[HSEsol] Sr-Au-Sn compound SrAu₂Sn₂ (space group P2₁/m, monoclinic), (010) facet, 6.9-Å-thick slab: computed band gap = 0.00 eV
[PBEsol] chromium tantalum carbide (Cr₂Ta₂C₃) (space group C2/m, monoclinic) (remark: without LO-TO splitting): ω_max(Γ) = 780 cm-1
[LDA] Pd7CuP2 (space group I4/mmm), (100) surface, 5.8 Å film (remark: doubtful: it includes the strain energy of another functional's geometry): surface energy σ = 1.70 J/m^2
[HSE06] SrW2S6 (space group C2/m): computed band gap = 1.31 eV
[PBEsol] scandium gallium oxide (ScGaO₃) (space group P6₃/mmc, hexagonal): computed band gap = 2.18 eV
[r2SCAN+D3(BJ)] Ta₃CSe₃ (space group R-3, rhombohedral): average volume per atom = 18.3 Å3/atom
[PBEsol] D019 Ir₃Mo: lattice constant a = 5.479 Å, unit-cell edge length c = 4.371 Å [experimental value: a = 5.487, c = 4.385 Å (MgCd3 type)]
[HSE06] ordered Cs₀.₅Rb₀.₅VN₂ (space group F-43m, cubic): formation energy = -0.84 eV per atom
[HSE06+D3(BJ)] magnesium molybdenum oxide (MgMoO₄) (space group C2/c, monoclinic): computed largest gap near E_F = 4.443 eV, computed E_LUMO − E_HOMO = 4.443 eV [experimental value: MgMoO4 (C2/m): optical gap = 4.97 eV (the energy at which the edge's Urbach tails converge, from 100 to 500 K, by optical absorption, on a single crystal)]
[PBEsol] SrSi2-type BaSi₂, Ce_{Ba} center, 1 out of 8 (remark: doubtful: the moment doesn't fit the electron count, so bands are partly filled on this k-mesh): total spin magnetic moment of the cell = 0.802 Bohr magnetons, highest spin moment of any atom = 0.872 Bohr magnetons
[r2SCAN] niobium nickel phosphide (NbNi₄P₂) (space group P4₂/mnm, tetragonal), (001) facet, 7.0-Å-thick slab: surface energy σ = 2.19 J/m^2
[PBEsol] Ni-Al compound NiAl₇ (space group Fm-3m, cubic), V_{Al} (q = 0) center (next to 12 Al), calculated in a cell of 64 atoms (remark: doubtful): density of electronic states g(E) within roughly 0.4 eV on either side of the Fermi level = 0.459 states/eV per atom
[PBEsol] Nb-Co-Al compound NbCo₃Al₂ (space group P4/mmm, tetragonal): lowest ω_opt(Γ) (< 0 if imaginary) = 136.4 cm-1
[HSE06] In₅N₄P(11-20) surface (space group R3m, rhombohedral), 3.6-Å-thick slab: ionization potential (IP) = 5.92 eV
[N12] Sc2CrF8 (space group C2/m), (110) surface, 10.2 Å film: magnetic moment per atom = 0.36 μB per atom
[PBEsol] Mg-Zr-Co compound MgZrCo₄ (space group F-43m, cubic), Zr_{Co} (q = 0) center, relative to the pure elements, supercell of 24 atoms: formation enthalpy = 1.32 eV
[AM05] Mg-Ni-In compound Mg₃Ni₂In₂ (space group R-3m, rhombohedral): density of electronic states g(E) within roughly 0.4 eV on either side of the Fermi level = 0.366 states/eV per atom
[HSE12s] strontium ruthenium silicide (SrRuSi₂) (space group P2₁/m, monoclinic), (010) facet, 8.1-Å-thick slab: computed band gap = 0.00 eV
[r2SCAN+rVV10] strontium tin oxide (Sr₂SnO₄) (space group P4₂/ncm, tetragonal), C_{O} center (site 1 of 3), 1 out of 16: total spin magnetic moment of the cell = 2 Bohr magnetons, highest spin moment of any atom = 1.221 Bohr magnetons
[r2SCAN] titanium cobalt germanide (TiCoGe) (space group P6₃mc, hexagonal): formation energy = -0.52 eV per atom
[MN12-SX] Al₅NAs₃Sb (space group P1, triclinic): computed E_LUMO − E_HOMO = 0.075 eV
[PBEsol] Ba-Sn-Bi compound Ba₃Sn₈Bi (space group P3m1, trigonal), Pb_{Sn} center (next to 6 Sn), with 4.17% lead: density of electronic states g(E) within roughly 0.4 eV on either side of the Fermi level = 0.528 states/eV per atom
[r2SCAN] Co-Cu-Al compound Co₂Cu₂Al (space group R-3m, rhombohedral): incompressibility = 186 GPa
[PBEsol] W2CoPt4Cu (space group Pmmm), Mn substituting for Cu, 1 in 4 (remark: doubtful): total spin magnetic moment of the cell = 0.001 Bohr magnetons
[optB88-vdW] Ba-Ca compound Ba₂Ca₇ (space group P-31m, trigonal) (remark: doubtful: it includes the strain energy of another functional's geometry): formation energy = 0.04 eV per atom
[r2SCAN+SOC] zirconium indium carbide (Zr₃InC) (space group Pm-3m, cubic), Nb_{Zr} center, with 16.7% niobium: density of electronic states g(E) within roughly 0.4 eV on either side of the Fermi level = 0.567 states/eV per atom
[r2SCAN] copper zinc oxide (Cu₂ZnO₃) (space group Pmmn, orthorhombic), (100) facet, 7.8-Å-thick slab: ionization potential (IP) = 4.78 eV
[PET-OMAD-S (machine-learned potential)] Sc₃YC₂S₂ (space group P3m1, trigonal), V_{C} (q = 0) center (next to 3 Sc and 3 Y), relative to the pure elements, supercell of 32 atoms: formation enthalpy = 1.24 eV
[SevenNet-0 (machine-learned potential)] Yb-Ni-Al compound YbNiAl (space group P-62m, hexagonal), (10-10) facet, 5.7-Å-thick slab: surface energy σ = 0.93 J/m^2
[HSE06] MoCsTeO₆(11-20) surface (space group P312, trigonal), 10.7-Å-thick slab: electron affinity (EA) = 4.21 eV
[r2SCAN] Na2MgZrSe4 (space group P2/m): average volume per atom = 23.1 Å3/atom
[rVV10] tantalum tin platinum selenide (TaSnPt₂Se₈) (space group Pm, monoclinic), Ta_{Pt} (q = 0) center (site 1 of 2), calculated in a cell of 24 atoms: density of electronic states g(E) within roughly 0.4 eV on either side of the Fermi level = 0.361 states/eV per atom